When hcp Hf [P63/mmc] is calculated with GGA-PBEsol, the volume per atom is 22 A^3/atom. As measured, it has a volume of 22.38 Å³/atom (diffraction).

When Ca3Zn3Cd [Imm2] is calculated with HSE06, the volume per atom is 26 A^3/atom.

When Ti5Ga6 [Cmmm] is calculated with GGA-PBEsol, the volume per atom is 16 A^3/atom.

We ran HSE06 on Mg$_{4}$Sc$_{5}$Ni [P4/mmm] (-1% axial strain in the [001] direction) and found that its volume per atom is 22 A^3/atom.